| Crystal | Symmetry | Theory | Result | experiment |
|---|---|---|---|---|
| GdCu6O8I | Fm-3m | DFT-r2SCAN | ρ 6.60 g/cm³; decomposition energy (negative if stable) 3 meV per atom; cohesive energy per atom 4.40 eV/atom; density of states at the Fermi energy 0.21 per eV per atom | - |
| Lu₂CaO₄ | #63 | DFT-PBE | total magnetic moment per atom 0.00 μB/atom | - |
| ZnMn2F6 | Immm | r²SCAN+rVV10 | ρ 4.88 g/cm³; cohesive energy per atom 4.30 eV/atom | - |
| WLu₂O₆ | #163 | DFT-r2SCAN | formation energy from the elements -3.19 eV/atom | - |
| NaMgVO4 | Pc | DFT-r2SCAN | ρ 2.50 g/cm³; cohesive energy per atom 5.30 eV/atom | - |
| CuTl₂F₄ | #12 | DFT-r2SCAN | volume 16.8 A^3/atom | - |
| CdTl₂O₂ | #166 | r²SCAN+rVV10 | total magnetic moment per atom 0.00 μB/atom | - |
| Ir₂P₂SeS | #4 | DFT-r2SCAN | O₂ mass uptake (step 1) 7.2 % | - |
| tantalum diarsenide (TaAs₂) | #12 | DFT-PBE | ρ 10.00 g/cm³; decomposition energy (negative if stable) -108 meV per atom; cohesive energy per atom 5.16 eV/atom; density of states at the Fermi energy 0.09 per eV per atom | density = 10.34 g/cm³ (NbAs2 type, X-ray density, X-ray diffraction) |
| FeMnLiGe | #216 | DFT-PBE | ρ 6.70 g/cm³; cohesive energy per atom 3.65 eV/atom; density of states at the Fermi energy 0.60 per eV per atom | - |
| WCoBaO₆ | #149 | r²SCAN+U | total magnetic moment per atom 0.00 μB/atom | - |
| Mn₄ZnS₅ | #44 | DFT-r2SCAN | maximum atomic magnetic moment μ_max 4.14 μB; net magnetization 0.00 T; energy gain of the FM state over the most stable alternative spin configuration -167.1 meV per magnetic atom | - |
| B2SeS2 | Cm | DFT-HSE06 | calculated smallest valence-to-conduction band separation at the same k-point 2.92 eV | - |
| CrCu₂KCl₆ | #148 | DFT-PBE | formation energy from the elements -1.05 eV/atom | - |
| aluminum arsenate (AlAsO₄) | #20 | DFT-r2SCAN | calculated band gap 4.97 eV | - |
| Zr2IBrCl2 | Pm | r²SCAN+rVV10 | ρ 5.11 g/cm³; decomposition energy (negative if stable) 26 meV per atom; cohesive energy per atom 4.56 eV/atom | - |
| Mg3Fe3O8 | Imm2 | r²SCAN+U | ρ 4.15 g/cm³; decomposition energy (negative if stable) 47 meV per atom; density of states at the Fermi energy 0.22 per eV per atom | - |
| PuCo2Si2 | I4/mmm | DFT-r2SCAN | volume 14.7 A^3/atom | - |
| NiAgCsF₆ | #74 | r²SCAN+U | ρ 4.66 g/cm³; density of states at the Fermi energy 0.152 per eV per atom | - |
| GaLi₃ | #166 | DFT-PBE | formation energy from the elements -0.23 eV/atom | - |
| Pt₃Ni₂O₈ | #166 | DFT-r2SCAN | total magnetic moment per atom 0.00 μB/atom | - |
| Tc₂Os₂Ca₃O₁₂ | #1 | DFT-r2SCAN | ρ 6.57 g/cm³; decomposition energy (negative if stable) 21 meV per atom; cohesive energy per atom 5.69 eV/atom | - |
| AgHgAsS3 | Cc | DFT-HSE06 | calculated smallest valence-to-conduction band separation at the same k-point 2.17 eV | band gap = 1.9 eV (powder) |
| zirconium titanate (ZrTiO₄) | #119 | DFT-PBE | formation energy from the elements -3.20 eV/atom | ZrTiO4 (Pbcn): formation enthalpy = -2024.1 kJ/mol (298 K) |